layered perovskite Sr2RuO4 (space group I4/mmm), +1% uniaxial strain along [100]; PET-OMat-S (machine-learned potential); mean atomic volume 14.1 Å³/atom [experiment: unstrained Sr2RuO4 (I4/mmm): volume = 13.60 Å³/atom (diffraction)]
InScS₃, freestanding sheet; GGA-PBEsol; calculated smallest direct gap 2.538 eV
TiWN2 (space group R-3m); GGA-PBE (remark: without LO-TO splitting); ω_max(Γ) 559 cm-1
Ba₂TiNbO₆ (space group P4/mmm, No. 123), pressurized to 2.5 GPa; GGA-PBEsol; a-axis length 4.010 Å; c 8.003 Å; density 6.600 g/cc; mean nearest-neighbor separation 2.155 Å; shortest Ti–X distance (X in the first shell) 1.993 Å; maximum distance from Ti to its first-shell neighbors 2.005 Å